DFT results

[r2SCAN] K4LaNp3O12 in Im-3m: cell volume per atom = 16 Å^3/atom
[r2SCAN] RhIrGa2 in P4/mmm: cell volume per atom = 14 Å^3/atom
[r2SCAN] CaSiF6 in R-3: cell volume per atom = 14 Å^3/atom
[r2SCAN+rVV10] HgIn4I2Br2 in C2/m: cell volume per atom = 34 Å^3/atom
[r2SCAN+rVV10] AgCuCl4 in C2/c: cell volume per atom = 23 Å^3/atom
[r2SCAN+rVV10] Cs5HgBi2 in C2/c: cell volume per atom = 52 Å^3/atom
[r2SCAN] ZrTi2Pd3 in P4/mmm: cell volume per atom = 16 Å^3/atom
[r2SCAN+U] NdDyCr2O8 in F222: cell volume per atom = 14 Å^3/atom
[r2SCAN] Bi2MoO6 in Pbca: cell volume per atom = 13 Å^3/atom; vs experiment: volume 13.62 Å³/atom (diffraction)
[r2SCAN+U+rVV10] Na2TlTiCl6 in P1: cell volume per atom = 26 Å^3/atom
[r2SCAN] Mg3RhAu2In3 in P-62m: cell volume per atom = 19 Å^3/atom
[r2SCAN+rVV10] Ba2Ag2TeSe2 in C2/m: cell volume per atom = 32 Å^3/atom
[r2SCAN] Mg2Ru3Ga5 in C2/c: cell volume per atom = 15 Å^3/atom
[r2SCAN] AgMnOSe in P4/nmm: cell volume per atom = 19 Å^3/atom
[r2SCAN] Ho5Ru19P12 in P-62m: cell volume per atom = 15 Å^3/atom
[r2SCAN+rVV10] Rb2CuIrCl6 in P-3m1: cell volume per atom = 24 Å^3/atom
[r2SCAN] AcMgPtZn2 in Imm2: cell volume per atom = 22 Å^3/atom
[r2SCAN] Hf2VAl3 in P63/mmc: cell volume per atom = 17 Å^3/atom
[r2SCAN] MgCoPd6 in P4/mmm: cell volume per atom = 15 Å^3/atom
[r2SCAN] Zr2Nb4C3As3 in C2/c: cell volume per atom = 15 Å^3/atom
[r2SCAN+U] O3-sodium ferrite: cell volume per atom = 11 Å^3/atom; vs experiment: NaFeO2 (Pna21): volume 13.60 Å³/atom (diffraction)
[r2SCAN] Y2Zr3Ir2 in C2/m: cell volume per atom = 23 Å^3/atom
[r2SCAN+rVV10] Al2SbAs in P-4m2: cell volume per atom = 26 Å^3/atom
[r2SCAN] CuAu2Sn4 in C2/m: cell volume per atom = 23 Å^3/atom
[r2SCAN] PdSnAs in P21/c: cell volume per atom = 20 Å^3/atom
[r2SCAN] TlAg2MnS4 in I-42m: cell volume per atom = 23 Å^3/atom
[r2SCAN] NpPuO4 in R-3m: cell volume per atom = 13 Å^3/atom
[r2SCAN+rVV10] lithium astatide in P63mc: cell volume per atom = 35 Å^3/atom
[r2SCAN] TlSr2Nb3O10 in P4/mmm: cell volume per atom = 15 Å^3/atom
[r2SCAN+rVV10] InTaSe4 in C2/m: cell volume per atom = 25 Å^3/atom
[r2SCAN] La2WO6 in P2/c: cell volume per atom = 14 Å^3/atom; vs experiment: La2WO6 (Pmn21): volume 15.04 Å³/atom (298 K, diffraction)
[r2SCAN] YSc3Zr2 in Cmcm: cell volume per atom = 26 Å^3/atom